First-principles data

CaAuSb (P63mc), +2.4% uniaxial strain along [1-100]; r²SCAN; average volume per atom: 25.2 Å^3/atom; vs lab value: unstrained CaAuSb (P63/mmc): volume = 23.85 Å³/atom (diffraction)
K3GeSe3 (C2/m, monoclinic); LDA; average volume per atom: 29.0 Å^3/atom
InAlPAs (R3m), -0.5% biaxial strain in the (0001) plane; r²SCAN; average volume per atom: 24.1 Å^3/atom
MgCdHg3S5 (R3m, rhombohedral); PBEsol; average volume per atom: 24.6 Å^3/atom